Calculated properties

Q: What does r²SCAN give for w-GaN:Sc with Sc at 33.3% of cation sites ((0001) film, -3% epitaxial strain, one Ga₃₂Sc₁₆N₄₈ SQS supercell) (remark: not checked against measurements)?
A: The lattice constant a is 3.205 Å and the lattice constant c is 5.357 Å.

Task: estimate the r²SCAN result for Ta3Ni2Si (Fd-3m).
Answer: lattice constant a 11.114 Å

Q: What does HSE06 give for wurtzite Al0.75Sc0.25N with Lu on 4.17% of the cation sites (stress-free, one quasi-random Al34Sc12Lu2N48 cell) (remark: not checked against measurements)?
A: The lattice constant a is 3.248 Å and the lattice constant c is 5.016 Å.

Task: estimate the PBEsol result for zinc blende Al0.67Sc0.33N with Ti on 4.17% of the cation sites and C on 4.17% of the anion sites (stress-free, one quasi-random Al30Sc16Ti2C2N46 cell) (remark: not checked against measurements).
Answer: lattice constant a 4.548 Å

Q: What does r²SCAN give for Mg₂TiIr₅B₂ (P4/mbm, No. 127)?
A: The lattice constant a is 9.461 Å and the lattice constant c is 2.945 Å.

Q: What does r²SCAN give for rock salt Al0.75Sc0.25N with Zn on 8.33% of the cation sites and O on 8.33% of the anion sites (stress-free, one quasi-random Al32Sc12Zn4N44O4 cell) (remark: not checked against measurements)?
A: The lattice constant a is 4.195 Å.

Task: estimate the r²SCAN result for (Ca, Si) co-doped layered hexagonal AlN with 4.17% Ca and 4.17% Si on the cation sites, layers held flat (σ = 0, single SQS configuration, Al₄₄Ca₂Si₂N₄₈) (remark: not checked against measurements).
Answer: lattice constant a 3.314 Å and lattice constant c 4.172 Å

Q: What does PBEsol give for cation–anion codoped Pca2₁ Hf₀.₅Zr₀.₅O₂ (Y on 3.12% of cation sites, H on 1.56% of anion sites) (σ = 0, single SQS configuration, Zr₁₆Hf₁₅YO₆₃H) (remark: not checked against measurements)?
A: The lattice constant a is 5.245 Å, the lattice constant b is 5.042 Å and the lattice constant c is 5.067 Å.

Task: estimate the r²SCAN result for Dy-doped polar orthorhombic HfO₂ (Pca2₁) with Dy on 12.5% of cation sites and charge-compensating vacancies on 3.12% of O sites (σ = 0, single SQS configuration, Hf₂₈Dy₄O₆₂) (remark: not checked against measurements).
Answer: lattice constant a 5.266 Å, lattice constant b 5.071 Å and lattice constant c 5.126 Å

Task: estimate the HSE06 result for polar orthorhombic Hf₀.₅Zr₀.₅O₂ (space group Pca2_1) with 6.25% of the cations replaced by Sc and 3.12% by W (σ = 0, single SQS configuration, Zr₁₅Hf₁₄Sc₂WO₆₄) (remark: not checked against measurements).
Answer: lattice constant a 5.256 Å, lattice constant b 5.035 Å and lattice constant c 5.068 Å

Task: estimate the r²SCAN result for BaSi (Cmcm, No. 63) (c < a < b setting).
Answer: lattice constant a 5.061 Å, lattice constant b 12.059 Å and lattice constant c 4.145 Å
Experimentally, it has a = 5.028, b = 11.929, c = 4.131 Å (diffraction, on the paper's own axes).

Task: estimate the PBEsol result for zinc blende AlN doped with 4.17% Lu on the cation sites (σ = 0, single SQS configuration, Al₄₆Lu₂N₄₈) (remark: not checked against measurements).
Answer: lattice constant a 4.406 Å